Computed values

According to r²SCAN+rVV10, h-BN (P63/mmc) has a lattice constant a of 2.501 Å, a lattice constant c of 6.532 Å, a density of 2.329 g/cm³ and a mean distance to the nearest neighbour of 1.444 Å. Experiment gives it a = 2.504, c = 6.66 Å and a density of 2.3 g/cm³ (hexagonal, theoretical full density). According to PET-OMat-S (machine-learned potential), ordered Y3Sc0.5In0.5N4 (R-3m) (remark: without LO-TO splitting) has a top optical phonon of 561 cm-1. According to SCAN, LuCrAsS (P4/nmm) has a net moment of 0.00 μB/atom. At the PBE level, ordered Ga0.25In0.75N (P-43m) shows a volume of 14.9 Å³/atom. At the HSE06 level, an atomically thin sheet of As2S3 shows a theoretical smallest direct gap of 2.937 eV. At the LDA level, BeCu3O4 (P3m1) shows a density of states within about 0.2 eV of the Fermi level of 0.781 states/eV per atom and a largest spin moment on one atom of 0.005 μB. At the PBE level, InGa2AlO6 (Cm) (-1% uniaxial strain along [100]) shows a mean electron mass of 0.25 m_e. According to PET-OMat-S (machine-learned potential), Ti3VO6 (Pm) (+2% uniaxial strain along [010], other dimensions held) (remark: doubtful: it relaxed to a cell whose proportions differ from the given one's by over 8%) has an energy relative to the unstrained cell of 3.294 meV/atom and a uniaxial stress, positive in tension of 4.612 GPa. At the PBEsol level, ordered In0.5Ga0.5N (P3m1) (+1% uniaxial strain along [0001], other dimensions held) shows an energy relative to the unstrained cell of 0.992 meV/atom and a uniaxial stress, positive in tension of 3.079 GPa. At the TPSS level, LuYZrTa (Pmm2) shows a density of states within about 0.2 eV of the Fermi level of 1.050 states/eV per atom and a mean Fermi velocity of 2.421 10⁵ m/s. According to PBEsol, 2H-CuInO2 (P6_3/mmc) has a density of 6.380 g/cm³, a mean distance to the nearest neighbour of 1.915 Å, a lattice constant a of 3.311 Å, a lattice constant c of 11.54 Å and a mean distance from the In site to its 6 nearest neighbours of 2.186 Å. According to LDA, MoGeSi (Cmcm) (-1% biaxial strain in the (010) plane) has a density of states within about 0.2 eV of the Fermi level of 0.161 states/eV per atom. At the LDA level, Ti2Ga (P63/mmc) (at 2.5 GPa) shows a lattice constant a of 4.407 Å, a lattice constant c of 5.274 Å, a density of 6.194 g/cm³, a mean distance to the nearest neighbour of 2.575 Å, a shortest distance from Ga to its first shell of neighbours of 2.544 Å and a longest distance from Ga to its first shell of neighbours of 2.866 Å. When Ti2Ga (Ni2In type, P63/mmc) at ambient pressure is measured, a = 4.51, c = 5.5 Å (approximate composition, X-ray diffraction). According to PBE, ScAlN2 (P4/mmm) (on the lattice of ScGaN2) has a mean distance to the nearest neighbour of 2.206 Å and a mean distance from the Al site to its 6 nearest neighbours of 2.213 Å. According to LDA (VWN), Sc5InN6 (P4/mmm) (remark: doubtful: the gap is so narrow that the bands may be crossed or inverted) has a theoretical band gap of 0.03 eV. At the PBEsol level, TaVO5 (P21/m) shows an energy of formation of -2.61 eV/atom. At the GFN1-xTB (tight binding) level, Ga5AlN6 (P31m) (-1% uniaxial strain along [11-20]) shows an energy relative to the unstrained cell of 0.579 meV/atom and a uniaxial stress, positive in tension of -1.448 GPa. At the PET-MAD-S 1.6 (machine-learned potential) level, PbZnTe2 (P3m1) (remark: doubtful: it relaxed to a cell whose proportions differ from the given one's by over 8%; without LO-TO splitting) shows a top optical phonon of 189 cm-1. At the PET-OMat-S (machine-learned potential) level, HfZrTi2Si4 (Pm) (+0.5% biaxial strain in the (001) plane) shows a volume of 16.4 Å³/atom. According to PET-MAD-S 1.6 (machine-learned potential), Zr3TiN2 (Pm) (-1.2% biaxial strain in the (010) plane) has an energy relative to the unstrained cell of 4.734 meV/atom and a mean in-plane stress, positive in tension of -4.246 GPa. At the PET-OMat-S (machine-learned potential) level, CaMgGeSe3 (P-6) shows a shear modulus (Hill average) of 15.27 GPa, a Young's modulus (Hill average) of 40.73 GPa, an elastic constant C11 of 67.08 GPa, an elastic constant C12 of 46.06 GPa, an elastic constant C13 of 11.87 GPa and an elastic constant C33 of 94.72 GPa. According to WC, ZnTe (F-43m) has a shear modulus (Hill average) of 24.37 GPa, a Young's modulus (Hill average) of 63.10 GPa, an elastic constant C11 of 72.18 GPa, an elastic constant C12 of 40.65 GPa and an elastic constant C44 of 32.64 GPa. In experiments on it, the shear modulus is 23 GPa (polycrystal, 298 K), the Young's modulus is 60 GPa (polycrystal, 298 K), the C11 is 71.3 GPa (300 K), the C12 is 40.78 GPa (cubic, single crystal, 298 K, constant E) and the C44 is 31.1 GPa (cubic, single crystal, 298 K). At the rigid-ion Morse (force field) level, Li2Ba2Mg2O5 (P-3m1) shows a lowest optical phonon at the zone centre (negative if imaginary) of 71.69 cm⁻¹. According to RPBE, a sheet of PbCl2 (-0.5% uniaxial strain along a shortest lattice vector) has an electron affinity of 4.17 eV.